In experiments on SiO2 (P41212) at ambient pressure, the volume is 14.35 Å³/atom (diffraction). non-SCC DFTB (tight binding) gives low cristobalite (silica) (P = 2.5 GPa) a volume of 11.6 Å³ per atom.
DFT (PBEsol) gives intermetallic AgCo (R-3m) a formation energy of 0.45 eV per atom.
DFT-LDA predicts that intermetallic Zr<sub>2</sub>Al (I4/mcm) (same cell size and shape as Zr<sub>2</sub>Fe) has a density of states within about 0.2 eV of the Fermi level of 0.975 states/eV per atom.
WC predicts that lanthanum scandium nitride (LaSc<sub>2</sub>N<sub>3</sub>) (P-3m1) has a calculated band gap of 0.00 eV.
DFT-LDA predicts that Au2Cu2InSn (I4mm) (remark: doubtful: it includes the strain energy of another functional's geometry) has a formation energy of -0.13 eV per atom.
r2SCAN meta-GGA gives Ba1 K2 Mg1 O8 P2 (P-3m1) (biaxially strained by -1.5% in the (0001) plane) a strain normal to the (0001) plane of 0.634 %.
HSE06@PBE gives Pb2P2S7 (C2) (-0.5% uniaxial strain along [001]) a calculated band gap of 2.40 eV.
When unstrained NbAs (I41md) is measured, the volume is 17.39 Å³/atom (diffraction). r2SCAN meta-GGA gives NbAs (I41md) (+2.4% biaxial strain in the (001) plane) a volume of 18.0 Å³ per atom.
GFN1-xTB (tight binding) predicts that Mo2 S1 Se3 (P-6m2) (biaxially strained by -1.5% in the (0001) plane) (remark: doubtful: it relaxed to a cell whose proportions differ from the given one's by over 8%) has a hole mass (harmonic mean over directions) of 1.549 m_e, an energy relative to the unstrained cell of 4.561 meV/atom and a mean in-plane stress, positive in tension of -2.531 GPa.
LDA+U predicts that MnZnOS (P3m1) has a largest spin moment on one atom of 4.525 μB.
DFT (PBEsol) predicts that Ge1 Mg4 O12 Si2 Sn1 (P1) (+2% biaxial (100) strain at constant perpendicular cell length) has an electron effective mass of 0.46 electron masses.
DFT (PBE) predicts that C2 Si1 Sn1 (P3m1) (ordered P3m1 structure with 12% unlike-atom pairs) has an energy relative to the P3m1 order with 25% unlike pairs of 5.679 meV/atom.
DFT (PBE) predicts that Ag6 Ge1 S8 W1 (Pm) (remark: doubtful: it includes the strain energy of another functional's geometry) has a formation energy of -0.23 eV per atom.
DFT (PBEsol) predicts that C1 Cd1 S1 Si1 (P3m1) (remark: without LO-TO splitting) has a highest zone-center phonon of 648 cm⁻¹.
EAM (force field) predicts that intermetallic Mg<sub>7</sub>Ta (Fm-3m) (under uniaxial strain of +1% in the [001] direction) has an energy relative to the unstrained cell of 0.216 meV/atom and a uniaxial stress, positive in tension of 0.327 GPa.
DFT (PBE) predicts that intermetallic TiTa (Pmm2) (remark: doubtful: it includes the strain energy of another functional's geometry) has a formation energy of 0.12 eV per atom.